{"compound": "stibnite Sb2S3", "expt.": "a = 11.334 Å (powder XRD, on the paper's own axes)", "method": "GGA-PBE", "lattice parameter a [Å]": 12.222, "unit-cell parameter b [Å]": 3.872, "unit-cell parameter c [Å]": 11.252}
{"compound": "beta-RuP4", "space_group": "P-1", "expt.": "a = 4.713 Å (diffraction, on the paper's own axes)", "method": "vdW-DF3-opt2", "lattice parameter a [Å]": 4.734, "unit-cell parameter b [Å]": 7.172, "unit-cell parameter c [Å]": 7.557, "unit cell angle ∠(b, c) [degrees]": 111.10, "β [degrees]": 90.38, "lattice angle γ [degrees]": 100.49}
{"compound": "HfAu2", "space_group": "I4/mmm", "expt.": "a = 3.52 Å (MoSi2 type)", "method": "RPBE", "lattice parameter a [Å]": 3.607, "unit-cell parameter c [Å]": 8.852}
{"compound": "EuGa2Se4", "space_group": "Fddd", "expt.": "a = 12.736, b = 21.336, c = 21.579 Å (diffraction, on the paper's own axes)", "method": "r2SCAN0", "lattice parameter a [Å]": 12.774, "unit-cell parameter b [Å]": 21.417, "unit-cell parameter c [Å]": 21.792}